Computed values

Calculations on Na4Fe3ZnAs4 (Pmm2) (uniaxial strain ∥ [100]: +0.5%) with PBE yield an a-axis length of 3.959 Å, a b-axis length of 7.924 Å, a unit cell dimension c of 7.281 Å, a ρ of 4.540 g cm⁻³, a ⟨dNN⟩ of 2.630 Å and a minimum first-shell distance around Fe of 2.414 Å. Calculations on Ni2AlFe (P4/mmm) with PBE yield a V/N of 12 Å3/atom. Calculations on copper indium oxide (P3m1) ((0001) biaxial strain, ε = -2.25%) with PBE yield an a-axis length of 3.398 Å, a unit cell dimension c of 5.636 Å, a ρ of 6.197 g cm⁻³, a ⟨dNN⟩ of 2.066 Å, a minimum first-shell distance around Cu of 2.000 Å and a distance from copper to the furthest atom in its first coordination sphere of 2.278 Å. With MACE-MPA-0 (machine-learned potential), we obtain for Mg3Cd4HgTe8 (Pm) a V/N of 36 Å3/atom. With PBE, we obtain for a sheet of WS2 an a-axis length of 3.200 Å, a b-axis length of 5.723 Å, a ⟨dNN⟩ of 2.429 Å, a z_max − z_min of the atomic positions of 3.491 Å, a minimum first-shell distance around W of 2.406 Å and a distance from tungsten to the furthest atom in its first coordination sphere of 2.783 Å. Calculations on WZ indium phosphide (under uniaxial strain of +3.6% in the [0001] direction, other dimensions fixed) with PET-OMat-S (machine-learned potential) yield an energy relative to the unstrained structure of 12.25 meV atom⁻¹ and a longitudinal stress in uniaxial tension (+) or compression (−) of 3.967 GPa. Calculations on magnesium sulfide (P63mc) with PBE0@PBE yield a calculated lowest direct band-gap energy E_dir of 5.195 eV. With r²SCAN, we obtain for tetragonal TaRu (initial symmetry P4/mmm) a V/N of 16 Å3/atom. Experiment gives TaRu (P4/mmm) a volume of 15.37 Å³/atom (diffraction). Calculations on Al8As7Sb (Pm) (uniaxial strain ∥ [010]: +2.4%) with GFN1-xTB (tight binding) yield a V/N of 22 Å3/atom. With PET-OMAD-S+D3(BJ) (machine-learned potential), we obtain for Ga2PAs (P3m1) a second-order elastic constant C44 of 33.31 GPa, an isotropic Poisson ratio (VRH) of 0.277, an empirically estimated Vickers hardness of 6.156 GPa, an isotropic aggregate VP of 5.184 km/s, a polycrystalline transverse sound velocity of 2.880 km/s and a Debye temperature from elastic constants of 347.7 K. Calculations on TiW (R3) with PET-OMat-S (machine-learned potential) yield an E_f of 0.0 eV atom⁻¹. Calculations on LiAsCr4O8 (I-4m2) (+1% biaxial strain in the (001) plane) with PBEsol yield a V/N of 10 Å3/atom. Calculations on In2AlSbAs2 (I-4m2) with PET-MAD-S 1.6 (machine-learned potential) yield a second-order elastic constant C44 of 35.65 GPa, an isotropic Poisson ratio (VRH) of 0.292, an empirically estimated Vickers hardness of 4.127 GPa, an isotropic aggregate VP of 4.247 km/s, a polycrystalline transverse sound velocity of 2.303 km/s and a Debye temperature from elastic constants of 250.9 K. With revPBE+D3(BJ), we obtain for Ga4Sb3As (P-43m) (remark: doubtful) a density of states within about 0.2 eV of the Fermi energy of 0.017 states/eV per atom. Calculations on Ba3Hf3Al2 (P-4m2) with WC yield a density of states within about 0.2 eV of the Fermi energy of 1.228 states/eV per atom. With r²SCAN, we obtain for TiTaO4 (P-421m) (-0.75% biaxial strain in the (001) plane) a V/N of 11 Å3/atom. Calculations on CaNiOS (Pmmm) with PBEsol yield a density of states within about 0.2 eV of the Fermi energy of 0.559 states/eV per atom, a mean carrier speed at the Fermi energy of 3.613 10⁵ m/s, a spin polarisation near the Fermi level of -60.10 % and a max. atomic spin moment ms of 0.663 μ_B. With PBE, we obtain for SnPb3Se4 (Cmmm) (+1.5% biaxial strain in the (001) plane) a distance from selenium to the furthest atom in its first coordination sphere of 3.161 Å and a strain perpendicular to the (001) plane of -1.101 %. With PBE, we obtain for Ga2Al2PN3 (Amm2) (Ama2 order) a relative energy vs. Fmm2 ordering of 76.79 meV atom⁻¹. Calculations on Sc3InGa2N6 (C2) with HSE06 yield a calculated band-gap energy of 2.8 eV. Calculations on Nb2WMo (Pmm2) with PBE yield a distance from niobium to the furthest atom in its first coordination sphere of 3.282 Å. With PBE, we obtain for ErMn6Sn4Ge2 (P6/mmm) a V/N of 17 Å3/atom. With PBE, we obtain for ZrTaWSi6 (P2) (uniaxial strain ∥ [010]: +1.5%) a density of states within about 0.2 eV of the Fermi energy of 0.308 states/eV per atom. With SCAN, we obtain for YInN2 (R-3m) (at the lattice parameters of ScInN2) a calculated band-gap energy of 2.5 eV. Calculations on TiCrCSi (R3m) with PBEsol yield an E_f of -0.5 eV atom⁻¹. With PBE0@PBE, we obtain for zinc silicon nitride (R3m) ((0001) biaxial strain, ε = -1.2%) a calculated band-gap energy of 3.0 eV. With PET-OMAD-S (machine-learned potential), we obtain for IrPb (R-3m) a Debye temperature from elastic constants of 148.2 K. With PBEsol, we obtain for Mo3Fe3AlGe (Pm) a total magnetic moment per atom of 0.8 Bohr magnetons per atom. With PBEsol, we obtain for Pb5Se3Te2 (C2/m) (+0.5% biaxial strain in the (001) plane) a V/N of 31 Å3/atom. Calculations on a sheet of GeSc2Se2Te2 with PBE (remark: doubtful) yield an electron affinity χ of 4.9 eV. Calculations on cubic tin dioxide (Pa-3) with PBEsol yield a calculated lowest direct band-gap energy E_dir of 0.594 eV. In experiments on SnO2 (P42/mnm), the band gap is 3.5 eV (approximate). Calculations on LiNbO3-type InFeO3 ((11-20) biaxial strain, ε = +2%) with LAK (remark: not the ground state) yield a total magnetic moment per atom of 1.0 Bohr magnetons per atom.